DFT results

Within TASK, Ag1 Ca1 Sb1 in F-43m is found to have a hole mass (harmonic mean over directions) of 0.114 m_e. Experiment gives Ag1 Ca1 Sb1 (Pnma) a hole mass of 0.5 m_e (polycrystal, 323 K, Seebeck and Hall data).
Ca1 O6 W1 Zn2 in R3 was studied in PET-OMAD-S (machine-learned potential), where its volume equals 12 Å³/atom.
ordered MgSe0.5Te0.5 in R-3m was studied in LAK (remark: doubtful: it includes the strain energy of another functional's geometry), where its energy of formation equals -1.0 eV/atom.
Within r²SCAN+D3(BJ)-ATM, Al3 As5 B1 Ga1 in R3m (-0.75% (0001) biaxial strain) is found to have a calculated smallest direct gap of 0.537 eV.
Within r²SCAN, Ag2 Ba1 S2 in I4/mmm (remark: without LO-TO splitting) is found to have a top optical phonon of 267 cm-1.
Within r²SCAN+SOC, Mg1 Rh2 Ta1 in I4/mmm is found to have an energy of formation of -0.6 eV/atom.
Ni1 O2 Sn1 in P63/mmc was studied in MVS (remark: not the ground state), where its net moment equals 0.5 μB/atom.
Within GGA-PBEsol, In2 P4 Sn1 Zn1 in I-42m (remark: without LO-TO splitting) is found to have a top optical phonon of 348 cm-1.
ordered YIn1.5Al1.5 in Pmmm was studied in optB88-vdW, where its density of states within about 0.2 eV of the Fermi level equals 0.454 states/eV per atom.
Within LDA, RbAg2RhF6 in R-3 is found to have a volume of 15 Å³/atom.
CaSnO3 in R-3 (+2% biaxial strain in the (0001) plane, other dimensions held) was studied in r²SCAN (remark: without LO-TO splitting), where its top optical phonon equals 593 cm-1.
C5 Ta1 Ti4 in I4/m was studied in r²SCAN, where its energy of formation equals -1.0 eV/atom.
Within r²SCAN, Al2 As3 Ga4 P3 in P-4m2 (+4.5% [100] uniaxial strain) is found to have an energy relative to the unstrained cell of 16.61 meV/atom and a uniaxial stress, positive in tension of 5.357 GPa.
Within BLYP, CaInVF6 in P312 (remark: doubtful: it includes the strain energy of another functional's geometry) is found to have an energy of formation of -3.1 eV/atom.
Within r²SCAN, In2 S2 Te2 Zn1 in P1 is found to have an energy of formation of -0.6 eV/atom.
Within GGA-PBEsol, C1 Si1 in Imm2 (under an applied pressure of 4 GPa) is found to have a volume of 11 Å³/atom. In experiments on C1 Si1 (24-layer polytype, R3m) at ambient pressure, the volume is 10.37 Å³/atom (diffraction).
orthorhombic Sb2Se3 in Pnma (-2% uniaxial strain along [001]) was studied in B3PW91, where its calculated band gap equals 1.9 eV. As measured, unstrained Sb2Se3 (orthorhombic, (Sb2Se3)n ribbons along c, Pnma) has a band gap of 1.29 eV (single crystal, 300 K, optical absorption).
SrCO3 in R3m (+2% uniaxial strain along [1-100]) was studied in r²SCAN+D3(BJ)-ATM, where its energy relative to the unstrained cell equals 1.960 meV/atom and its uniaxial stress, positive in tension equals 2.481 GPa.
Within GGA-PBEsol, C1 Hf2 N2 Ti1 in I4/mmm is found to have a density of states within about 0.2 eV of the Fermi level of 0.263 states/eV per atom, a Drude plasma energy (mean over directions) of 6.267 eV, a Drude plasma energy (in the basal plane) of 7.176 eV, a Drude plasma energy (along c) of 3.850 eV, a resistivity times mean free path, ρλ (mean over directions) of 10.05 10⁻¹⁶ Ω m² and a resistivity times mean free path, ρλ (in the basal plane) of 7.957 10⁻¹⁶ Ω m².
Ga1 S3 Sc1 Te1 Zn1 in P1 was studied in GGA-PBEsol, where its static permittivity equals 13.
Within r²SCAN, Co4Mn3Fe in Im-3m (remark: without LO-TO splitting) is found to have a top optical phonon of 321 cm-1.
Au2 Mg1 O4 Si1 in C2/m was studied in MACE-MPA-0+D3(BJ) (machine-learned potential), where its energy of formation equals -1.8 eV/atom.
Within GGA-PBEsol, ordered Cs0.5Rb0.5Br in P4/mmm is found to have a volume of 36 Å³/atom.
Mg1 O6 V2 in C2/m (-0.8% (010) biaxial strain) was studied in HSE, where its volume equals 13 Å³/atom. When unstrained Mg1 O6 V2 (C2/m) is measured, the volume is 11.28 Å³/atom (diffraction).
ScCo2Sn in Fm-3m (at 10 GPa) was studied in optB88-vdW+SOC, where its density of states within about 0.2 eV of the Fermi level equals 0.383 states/eV per atom, its largest spin moment on one atom equals 0.597 μB and its largest orbital moment on one atom, in size equals 0.025 μB. When ScCo2Sn (Fm-3m) at ambient pressure is measured, the ordered moment is 0.55 μB (for Co, magnetization at 5 K).
Within vdW-DF-cx, As2 Ba1 Cr1 Ni1 in I-4m2 (under an applied pressure of 8 GPa) is found to have a calculated band gap of 0.0 eV.
N2 Sc1 V1 in R-3m was studied in GGA-PBEsol, where its lowest optical phonon at the zone centre (negative if imaginary) equals 208.4 cm⁻¹.
InTaSe4 in P2/c (+1% uniaxial strain along [100]) was studied in HISS+SOC (remark: doubtful), where its calculated smallest direct gap equals 0.726 eV.
Within HISS, TaAlAg4 in F-43m (remark: without LO-TO splitting) is found to have a top optical phonon of 309 cm-1.
Al1 Cd1 Sb1 Se1 in R3m was studied in PET-OMAD-S (machine-learned potential), where its volume equals 28 Å³/atom.
Within r²SCAN+SOC, Sr4Au4BiSb3 in P-43m is found to have a calculated band gap of 0.0 eV.
Nb2Mo4IrGa in Pm was studied in GGA-PBEsol (remark: doubtful), where its phonon-limited resistivity at 300 K equals 169 μΩ cm.